Computed values

## Be2CdSe3 (space group Cc)
HSE06 hybrid DFT results
average volume per atom: 20.4 Å³ per atom

## GaIn4As2Sb3 (space group Cm)
r2SCAN meta-GGA results
average volume per atom: 31.3 Å³ per atom

## BaSr5Ti4O14 (space group Cmmm)
rigid-ion Morse (force field) results
average volume per atom: 13.3 Å³ per atom

## YbMn2Ge2 (space group I4/mmm)
PET-OMat-S (machine-learned potential) results
average volume per atom: 16.4 Å³ per atom
measured: volume 17.89 Å³/atom (diffraction)

## VAlO3 (space group P21/m)
DFT (PBEsol) results
remark: not the ground state
average volume per atom: 10.7 Å³ per atom

## RhAuIn4 (space group P4/mmm)
DFT (PBEsol) results
average volume per atom: 21.9 Å³ per atom

## Zr2GaS4 (space group P2/m)
DFT (PBEsol) results
average volume per atom: 22.6 Å³ per atom

## Zr6C4NO (space group C2/m)
HISS results
average volume per atom: 12.5 Å³ per atom

## Nb3VGa2C2 (space group P3m1)
r2SCAN meta-GGA results
average volume per atom: 13.8 Å³ per atom

## SrCa2PSb (space group P4mm)
PBE0-1/3 results
average volume per atom: 34.8 Å³ per atom

## IrGaGe2 (space group Cmcm)
r2SCAN+SOC results
average volume per atom: 16.5 Å³ per atom

## Sr3In4Al2 (space group C2/m)
MACE-MPA-0 (machine-learned potential) results
average volume per atom: 29.4 Å³ per atom

## LaBiO2Te (space group P21/m)
r2SCAN meta-GGA results
average volume per atom: 23.3 Å³ per atom

## Tl2LiAgBr2Cl2 (space group Pmm2)
vdW-DF-C09 results
average volume per atom: 27.2 Å³ per atom

## TiRh2 (space group Cmmm)
DFT (PBEsol) results
average volume per atom: 14.0 Å³ per atom

## MoPd2 (space group R-3m)
MS-B86bl results
average volume per atom: 14.9 Å³ per atom